Formula; Symmetry; System; Theory; Result; experimental value
PtLaSb; F-43m, cubic; -; r2SCAN+rVV10; net spin moment 0.00 Bohr magnetons per atom; -
Pb2TlKS3; C2/m, monoclinic; -; r2SCAN+rVV10; formation enthalpy -0.76 eV atom⁻¹; -
λ-manganese dioxide; -; -; r2SCAN+U; "maximum on-site magnetic moment 2.70 μB; ferromagnetic stabilization energy relative to the lowest competing magnetic order 5.8 meV per magnetic atom"; MnO2 (rutile, P42/mnm): ordered moment = 2.34 μB (for Mn, neutron scattering)
ScBiSe3; C2/m, monoclinic; -; r2SCAN+rVV10; formation enthalpy -1.15 eV atom⁻¹; -
Ni6BeSi2; P-62m; -; DFT (PBE); formation enthalpy -0.45 eV atom⁻¹; -
S6O (hexasulfur monoxide); P21, monoclinic; -; r2SCAN+D4; net spin moment 0.00 Bohr magnetons per atom; -
FePbSr2O6; I4/m, tetragonal; -; r2SCAN+U; formation enthalpy -2.07 eV atom⁻¹; -
ReVCl6; R3, rhombohedral; -; r2SCAN+U; "maximum on-site magnetic moment 2.40 μB; magnetization 0.00 T; ferromagnetic stabilization energy relative to the lowest competing magnetic order -42 meV per magnetic atom"; -
AlB2-type yttrium diboride; P6/mmm, hexagonal; -; r2SCAN meta-GGA; "crystallographic density Dx 5.04 g/cm^3; atomisation energy per atom 6.13 eV atom⁻¹; density of states at the Fermi level 0.28 per eV per atom"; density = 5.05 g/cm³ (AlB2 type, calculated from lattice parameters)
RuMnNa2O4; P2/m, monoclinic; -; HSE06 hybrid DFT; calculated bandgap energy 1.72 eV; -
cubic cesium lead trifluoride; -; -; r2SCAN meta-GGA; calculated bandgap energy 3.19 eV; -
TiW4; R-3m; -; DFT (PBE); net spin moment 0.00 Bohr magnetons per atom; -
RbCuFeF7; Amm2; -; r2SCAN+U; net spin moment 0.00 Bohr magnetons per atom; -
Al2LiNaSe4; Pm, monoclinic; -; HSEsol; average volume per atom 24.7 Å3/atom; -
KCu3Te2; R-3m; no spin; HSE06+D3; "calculated smallest direct band-gap energy Eg,dir 1.23 eV; crystallographic density Dx 6.22 g/cm^3"; -
EuWO2N; P4/mmm; -; r2SCAN meta-GGA; "G 116 GPa; elastic modulus (E) 299 GPa"; -